Computed values

| Crystal | Space group | Case | Method | Remark | Result | experiment |
|---|---|---|---|---|---|---|
| Ti₂Hf₂CN | I4̄m2 | 1:1 superlattice | PET-OMAD-S (machine-learned potential) | - | formation energy -1.0 eV/atom | - |
| ZrHfCN | C2/m | 1:1 superlattice | r2SCAN+rVV10 | doubtful: it includes the strain energy of another functional's geometry | formation energy -1.7 eV/atom | - |
| lead cadmium selenide Pb₃CdSe₄ | C2/m | - | r2SCAN | doubtful | mean electron effective mass 0.23 m_e | - |
| WSiC2 | P63mc | - | MACE-MPA-0 (machine-learned potential) | - | formation energy 0.2 eV/atom | - |
| intermetallic LaThZn₄ | Pmma | 2:2 superlattice | r2SCAN | - | density of states within about 0.4 eV of the Fermi level 0.874 states/eV per atom | - |
| chalcopyrite ZnGeAs₂ | - | - | r2SCAN | - | volume 23 Å³/atom | volume = 22.40 Å³/atom (diffraction) |
| InTaSeS | Pmm2 | 3:3 superlattice | PBEsol | - | density of states within about 0.4 eV of the Fermi level 0.370 states/eV per atom | - |
| BaSrZrTiO6 | Pmm2 | 2 + 2 superlattice | LAK | - | mean electron effective mass 2.25 m_e | - |
| ordered GeS₀.₅Te₀.₂₅Se₀.₂₅ | Pm | 1:1 superlattice | rVV10 | - | bulk modulus 28 GPa | - |
| intermetallic Ag₂InSn | P2/m | 3:3 superlattice | PBE | - | density of states within about 0.4 eV of the Fermi level 0.314 states/eV per atom | - |
| PtSSe | - | 2D sheet, bilayer, 180° twist, Se on top of S | PBE | doubtful | ionization energy 6.3 eV | - |
| Sr₂SeSO₆ | P1̄ | 2:2 superlattice | MACE-MPA-0 (machine-learned potential) | - | formation energy -2.2 eV/atom | - |
| intermetallic HfCo₂ | Fd3̄m | - | TPSS | - | density of states within about 0.4 eV of the Fermi level 1.295 states/eV per atom | - |
| TaSTe | - | 2D sheet | r2SCAN | doubtful | work function 4.2 eV | - |
| ordered Sc₀.₅Al₀.₅BN₂ | P3m1 | 1:1 superlattice | GW (G0W0 from PBE) | - | calculated band gap 3.1 eV | - |
| In₃NPSb | P3m1 | - | PET-OMat-S (machine-learned potential) | - | shear modulus (Hill average) 18.73 GPa; Young's modulus (Hill average) 50.24 GPa; elastic constant C11 73.37 GPa; elastic constant C12 40.40 GPa; elastic constant C13 35.84 GPa; elastic constant C33 109.4 GPa | - |